Computed values

Q: What does HSE06 hybrid DFT give for AuTaBr₆ in R-3, #148 (at 8 GPa)?
A: The a-axis length is 6.237 Å, the c is 17.18 Å, the ρ_calc is 7.380 g/cm^3, the mean nearest-neighbour (NN) spacing is 2.501 Å, the minimum distance from Ta to its nearest neighbors is 2.472 Å and the first-shell Ta bond distance (max.) is 2.472 Å.

Q: What does rMS-RPBEl give for SrWNiAs₂ in I-4m2, #119 (remark: doubtful: it includes the strain energy of another functional's geometry)?
A: The heat of formation is -0.40 eV per atom.

Task: estimate the HSE06 hybrid DFT result for MoPt₃Se₅Te₃ in P3m1, #156.
Answer: calculated band gap E_g 0.00 eV

Q: What does DFT (PBEsol) give for Ca₃SO₆ in R-3, #148 (remark: without LO-TO splitting)?
A: The ω_max(Γ) is 782 cm^-1.

Q: What does r2SCAN-L give for Na2CuSnCl6 in R3 (at 2 GPa)?
A: The average DOS within approximately ±0.2 eV of the Fermi level is 0.213 states/eV per atom.

Task: estimate the r2SCAN meta-GGA result for Ag₂MnGeS₄ in I-4, #82 (spins up-up-down).
Answer: calculated band gap E_g 1.42 eV

Task: estimate the DFT-LDA result for Os₃O₆Br₅Cl in Fmm2, #42 (+1% uniaxial strain along [100]).
Answer: average DOS within approximately ±0.4 eV of the Fermi level 0.683 states/eV per atom

Q: What does HSE06 hybrid DFT give for Co₆Al₅Ga₃ in Pm, #6 (Pm order with 42% unlike pairs)?
A: The calculated band gap E_g is 0.00 eV.

Task: estimate the HSE06 hybrid DFT result for ZrNi2Cd3 in P6/mmm (on the lattice of ZrNi2Zn3).
Answer: magnetization M 0.00 μ_B/atom

Task: estimate the PET-MAD-S 1.6 (machine-learned potential) result for Ta₄AuC₂Sb in P-6m2, #187.
Answer: single-crystal elastic constant C44 59.70 GPa, ν_H 0.348, isotropic aggregate V_P 4.351 km s⁻¹, transverse sound velocity v_t of the polycrystalline aggregate 2.101 km s⁻¹ and θ_D from the mean sound velocity 284.1 K

Q: What does BEEF-vdW give for RbLiGeF₆ in P312, #149?
A: The single-crystal elastic constant C33 is 40.78 GPa, the single-crystal elastic constant C44 is 13.04 GPa, the ν_H is 0.303, the isotropic aggregate V_P is 3.739 km s⁻¹, the transverse sound velocity v_t of the polycrystalline aggregate is 1.987 km s⁻¹ and the θ_D from the mean sound velocity is 259.8 K.

Task: estimate the SevenNet-0 (machine-learned potential) result for CeCuPb in P6₃/mmc, #194.
Answer: G_H 16.19 GPa, modulus of elasticity (Hill average) 44.01 GPa, single-crystal elastic constant C11 97.36 GPa, single-crystal elastic constant C12 65.34 GPa, single-crystal elastic constant C13 45.58 GPa and single-crystal elastic constant C33 43.16 GPa

Q: What does rVV10 give for C₄Te₆ in P2₁/c, #14 (at 4 GPa) (remark: without LO-TO splitting)?
A: The ω_max(Γ) is 1396 cm^-1.

Task: estimate the DFT (PBEsol) result for PtCo5Al6 in Cmmm (on the lattice of PtRu5Al6).
Answer: average DOS within approximately ±0.4 eV of the Fermi level 0.553 states/eV per atom, spin polarization near E_F 19.35 % and maximum spin magnetic moment on a single atom 0.475 μ_B

Task: estimate the DFT (PBEsol) result for YScSe₂O₆F₂ in Pm, #6 (+1.6% biaxial strain in the (010) plane).
Answer: reciprocal of the direction-averaged inverse hole effective mass 1.975 m0, strain-induced change in total energy 3.598 meV/atom and mean in-plane normal stress in the tension-positive convention 2.447 GPa

Q: What does MS1 give for beta-mercury(II) sulfide in F-43m, #216 (+0.75% biaxial strain in the (001) plane)?
A: The strain-induced change in total energy is 0.313 meV/atom and the mean in-plane normal stress in the tension-positive convention is 0.316 GPa.

As measured, unstrained SnO (litharge type (B10), P4/nmm) has a = 3.796 Å. As measured, unstrained SnO (tP4, P4/nmm) has a density of 6.45 g/cm³.
Q: What does r2SCAN+D3(BJ) give for α-tin(II) oxide (-1.2% uniaxial strain along [110])?
A: The a-axis length is 3.773 Å, the c is 4.806 Å, the ρ_calc is 6.540 g/cm^3, the mean nearest-neighbour (NN) spacing is 2.211 Å, the minimum distance from O to its nearest neighbors is 2.211 Å and the first-shell O bond distance (max.) is 2.211 Å.

As measured, LaC2 (Fm-3m) has a density of 5 g/cm³ (β, cubic, X-ray) and a = 6 Å (β, cubic).
Task: estimate the r2SCAN meta-GGA result for lanthanum carbide (LaC₂) in Fm-3m, #225.
Answer: ρ_calc 5.025 g/cm^3, mean nearest-neighbour (NN) spacing 2.595 Å, a-axis length 5.994 Å and average distance from the C site to its 4 nearest neighbors 2.595 Å

Q: What does r2SCAN+rVV10 give for SrPbSCl₂ in P2/m, #10 (on the lattice of SrCaSCl2)?
A: The mean nearest-neighbour (NN) spacing is 2.856 Å and the average distance from the Pb site to its 6 nearest neighbors is 2.911 Å.

Q: What does rVV10 give for C₂MgN₂Se₂ in P2₁/c, #14 (remark: doubtful)?
A: The reciprocal of the direction-averaged inverse hole effective mass is 0.937 m0.

Q: What does r2SCAN meta-GGA give for TaTi₃Bi₂P₂ in P3m1, #156?
A: The average DOS within approximately ±0.2 eV of the Fermi level is 0.416 states/eV per atom.

Task: estimate the LDA+U result for KWOsO6 in P312.
Answer: maximum spin magnetic moment on a single atom 1.455 μ_B

Q: What does r2SCAN+rVV10 give for Y₄PtNi₃ in I4/mmm, #139 (remark: doubtful: it includes the strain energy of another functional's geometry)?
A: The heat of formation is -0.56 eV per atom.

Task: estimate the MS-B86bl result for Hf₇Rh₆ in R-3m, #166 (remark: doubtful: it includes the strain energy of another functional's geometry).
Answer: heat of formation -0.75 eV per atom

Q: What does MACE-MPA-0 (machine-learned potential) give for Mn5Ga2Al in I4/mmm (remark: not the ground state)?
A: The cell volume per atom is 13.2 Å^3/atom.

Q: What does r2SCAN-L give for MnIn₂SnO₆ in R3, #146 (-1.5% biaxial strain in the (10-10) plane)?
A: The average DOS within approximately ±0.2 eV of the Fermi level is 0.176 states/eV per atom, the spin polarization near E_F is 96.62 % and the maximum spin magnetic moment on a single atom is 4.488 μ_B.

Q: What does DFT (PBEsol) give for CuAlS2 in P42/m?
A: The single-crystal elastic constant C13 is 3.79 GPa, the single-crystal elastic constant C33 is 69.24 GPa, the single-crystal elastic constant C44 is 3.45 GPa, the ν_H is 0.265, the isotropic aggregate V_P is 2.880 km s⁻¹ and the transverse sound velocity v_t of the polycrystalline aggregate is 1.629 km s⁻¹.

Task: estimate the SevenNet-0 (machine-learned potential) result for CaRuO₄ in I4₁/a, #88 (remark: not the ground state).
Answer: G_H 33.95 GPa, modulus of elasticity (Hill average) 88.96 GPa, single-crystal elastic constant C11 124.3 GPa, single-crystal elastic constant C12 59.12 GPa, single-crystal elastic constant C13 55.00 GPa and single-crystal elastic constant C33 116.8 GPa

Q: What does DFT (PBEsol) give for FePdNi₆ in P4/mmm, #123?
A: The ρ_calc is 9.653 g/cm^3, the mean nearest-neighbour (NN) spacing is 2.464 Å, the a-axis length is 5.026 Å, the c is 3.504 Å and the average distance from the Pd site to its 12 nearest neighbors is 2.526 Å.

Q: What does r2SCAN+rVV10 give for V₈Pt in I4/mmm, #139?
A: The cell volume per atom is 13.3 Å^3/atom.

When TiSe2 (P-3m1) is measured, the volume is 21.80 Å³/atom (diffraction).
Q: What does GFN1-xTB (tight binding) give for titanium(IV) selenide (TiSe₂) in R3m, #160 (remark: doubtful: it relaxed to a cell whose proportions differ from the given one's by over 8%)?
A: The cell volume per atom is 19.2 Å^3/atom.

Task: estimate the HSE06 hybrid DFT result for TaMoN₂ in Pmm2, #25.
Answer: calculated band gap E_g 0.00 eV